We ran DFT (PBEsol) on AlP (space group P-6m2) and found that its atomic volume is 16 A^3/atom.

We ran PBE+U on triclinic MnO₂Rb (space group P1, No. 1) and found that its formation energy is -1.9 eV atom⁻¹.

We ran DFT (PBEsol) on tetragonal HfO₈Ti₂Zr (space group P422, No. 89) (ε_[110] = -1.5%, uniaxial) (remark: doubtful) and found that its hole effective mass mh* harmonically averaged over directions is 1.787 m_0.

When monoclinic Al₃GaO₆ (space group Cm, No. 8) (ε_biax = -3% in the (010) plane) is calculated with DFT (r2SCAN), the computed minimum direct energy gap is 5.293 eV. In experiments on Al3GaO6 (alloy, R-3c), the band gap is 7.88 eV (film, XPS energy-loss onset).

We ran PET-OMat-S (machine-learned potential) on FePt3Ni2 (space group P2/m) (+0.8% biaxial strain in the (001) plane) and found that its atomic volume is 14 A^3/atom.

We ran SevenNet-l3i5 (machine-learned potential) on hexagonal CuIn₂Ni₃ (space group P6̄m2, No. 187) (ε_biax = -0.5% in the (0001) plane) and found that its atomic volume is 16 A^3/atom.

When rock-salt ScN (space group Fm-3m) is calculated with DFT (PBEsol), the atomic volume is 11 A^3/atom. As measured, it has a volume of 10.94 Å³/atom (diffraction).

We ran DFT (PBE) on BaTiS3 (space group P63/mmc) (remark: doubtful: it includes the strain energy of another functional's geometry) and found that its formation energy is -1.7 eV atom⁻¹.

When Mg5ZnO6 (space group P31m) (at 10 GPa) is calculated with DFT (PBEsol), the a is 5.910 angstrom, the c-axis lattice parameter is 4.132 angstrom, the theoretical density is 3.759 g/cm³, the ⟨dNN⟩ is 1.966 angstrom, the shortest Zn–neighbor distance in the first coordination shell is 1.989 angstrom and the maximum first-shell Zn–neighbour separation r_max is 2.066 angstrom.

When Ba2TiRuO6 (space group Fm-3m) is calculated with MACE-MPA-0 (machine-learned potential), the Voigt–Reuss–Hill shear modulus is 85.25 GPa, the modulus of elasticity (Hill average) is 218.7 GPa, the νH is 0.283, the polycrystalline longitudinal sound velocity is 6.574 km s⁻¹, the transverse sound velocity vt of the polycrystalline aggregate is 3.617 km s⁻¹ and the elastic Debye temperature θD is 507.4 K.

We ran SevenNet-l3i5 (machine-learned potential) on Ba2HfPbO6 (space group I4/m) and found that its formation energy is -2.5 eV atom⁻¹.

We ran DFT (PBEsol) on tetragonal AsMnPt (space group P4₂/mmc, No. 131) and found that its atomic volume is 18 A^3/atom.

When tetragonal BrCs₂I (space group P4/mmm, No. 123) is calculated with BLYP, the computed band gap is 3.9 eV.

We ran DFT (PBEsol) on trigonal Cd₄S₃Se₃Zn₂ (space group P3m1, No. 156) (+1.5% shear, axes [112̄0] and [0001]) and found that its electron effective mass m* is 0.09 m_0.

When a two-dimensional crystal of Se₂SnTe₂Zr (+1.2% in-plane biaxial strain) is calculated with MS2 (remark: doubtful), the density of electronic states g(E) within roughly 0.2 eV on either side of the Fermi level is 0.173 states/eV per atom.

When trigonal Ga₅InP₆ (space group P3m1, No. 156) is calculated with PET-MAD-S 1.6 (machine-learned potential), the c44 is 39.99 GPa, the νH is 0.249, the empirical Vickers hardness estimate is 6.843 GPa, the polycrystalline longitudinal sound velocity is 5.648 km s⁻¹, the transverse sound velocity vt of the polycrystalline aggregate is 3.263 km s⁻¹ and the elastic Debye temperature θD is 390.2 K.